Computed values

Crystal & Space group & System & Method & Remark & Result & measured \\
\hline
Rb$_{4}$Mn$_{3}$ZnF$_{12}$ & #229 & - & PBE+U & - & V/N 15.7 Å^3/atom & - \\
Mn$_{3}$PdNi$_{4}$ & #65 & - & MACE-MPA-0 (machine-learned potential) & - & frequency of the lowest Γ-point optical mode (negative values denote imaginary frequencies) 118.6 1/cm & - \\
ordered PbS$_{0.2}$Te$_{0.8}$ & #139 & +0.75% (001) biaxial strain & PET-OMat-S (machine-learned potential) & - & E(ε) − E(0) 1.176 meV atom⁻¹; average of the two in-plane principal stresses (tension taken as positive) 0.725 GPa & - \\
ScSbSeTe$_{2}$ & #160 & under biaxial strain of -3% in the (0001) plane, other dimensions fixed & PBE+D3(BJ) & - & average nearest-neighbour interatomic distance 2.821 Å; shortest bond length from Se to its first coordination sphere 2.735 Å; first-shell Se bond distance (max.) 3.085 Å & - \\
Cs₂SnPCl & P6̄m2 & same cell size and shape as Cs₂TiPCl & revTPSS & doubtful & density of electronic states g(E) within roughly 0.2 eV on either side of the Fermi level 0.412 states/eV per atom & - \\
ordered Sn$_{0.5}$Si$_{0.5}$O$_{2}$ & #4 & - & PET-MAD-S 1.6 (machine-learned potential) & - & V/N 14.6 Å^3/atom & - \\
ordered In$_{0.2}$Al$_{0.8}$N & #166 & -2.25% (0001) biaxial strain & AM05 & - & electron effective mass m* 0.56 m_0 & - \\
ordered Hg$_{0.5}$Zn$_{0.5}$S & #156 & -1.6% strain applied along the [0001] axis & PBEsol+U & - & calculated minimum direct band gap 0.310 eV & - \\
CaIrO3-type Ga$_{2}$O$_{3}$ & - & - & PBE0@PBE & - & calculated VBM–CBM gap 3.78 eV & Ga2O3 (monoclinic, C2/m): band gap = 4.9 eV \\
SrGeMoO$_{6}$ & #149 & - & r2SCAN meta-GGA & - & electron effective mass m* 0.86 m_0 & - \\
MgHfO$_{3}$ & #99 & - & GGA-PBE & - & calculated VBM–CBM gap 2.19 eV & - \\
NiCuAl$_{2}$ & #187 & - & PET-OMat-S (machine-learned potential) & - & elastic stiffness constant C$_{44}$ 87.21 GPa; Poisson's ratio (Hill) 0.267; polycrystalline longitudinal sound velocity 6.160 km s⁻¹; polycrystalline transverse sound velocity 3.474 km s⁻¹; elastic-constant Debye temperature T$_{D}$ 489.2 K & - \\
alpha-TiNBr & - & - & PET-OMAD-S+D3(BJ) (machine-learned potential) & - & frequency of the lowest Γ-point optical mode (negative values denote imaginary frequencies) 70.03 1/cm & - \\
ordered Ga$_{0.5}$Al$_{0.5}$Sb & #156 & -1.5% strain applied along the [11$\bar{2}$0] axis & revTPSS & - & calculated minimum direct band gap 0.412 eV & - \\
Pb$_{2}$SnTiO$_{6}$ & #123 & - & mBJ & doubtful & hole effective mass m$_{h}$* harmonically averaged over directions 0.595 m_0 & - \\
perovskite RbMnF$_{3}$ & #221 & - & GGA-PBEsol & - & lattice parameter a 4.208 Å; density 4.399 g/cm3; average nearest-neighbour interatomic distance 2.278 Å & a = 4.25 Å, density = 4.317 g/cm³ (cubic perovskite, 300 K, X-ray density) \\
δ-GaSe & #186 & -0.5% strain applied along the [11$\bar{2}$0] axis & r2SCAN+D3(BJ) & - & V/N 24.4 Å^3/atom & unstrained GaSe (P63mc): volume = 24.41 Å³/atom (diffraction) \\
CaMgRb$_{2}$F$_{6}$ & #225 & -1% strain applied along the [001] axis & PET-OMat-S (machine-learned potential) & - & V/N 15.9 Å^3/atom & - \\
AgCrSe$_{2}$ & #160 & -1.5% (11$\bar{2}$0) biaxial strain & PET-OMat-S (machine-learned potential) & - & E(ε) − E(0) 3.546 meV atom⁻¹; average of the two in-plane principal stresses (tension taken as positive) -1.785 GPa & - \\
alpha-Ti & - & +1.5% strain applied along the [11$\bar{2}$0] axis & GFN1-xTB (tight binding) & - & E(ε) − E(0) 2.446 meV atom⁻¹; σ$_{uniaxial}$ (tensile > 0) 2.375 GPa & - \\
1T-SnSe2 & P-3m1 & +1% uniaxial strain along [1-100] & MACE-MPA-0+D3(BJ) (machine-learned potential) & - & frequency of the lowest Γ-point optical mode (negative values denote imaginary frequencies) 116.2 1/cm & - \\
AlGa$_{4}$P$_{3}$As$_{2}$ & #160 & - & PET-OMat-S (machine-learned potential) & - & bulk elastic modulus 70 GPa & - \\
InGaO$_{3}$ & #8 & [010]–[100] shear strain: +1.5% & GGA-PBE & doubtful & hole effective mass m$_{h}$* harmonically averaged over directions 2.646 m_0 & - \\
WMoSe$_{2}$Te$_{2}$ & #187 & under biaxial strain of +1% in the (0001) plane, other dimensions fixed & HSE06@PBE & doubtful: the step to a band edge, which was taken from another method's bands, may not hold here & calculated VBM–CBM gap 1.16 eV & - \\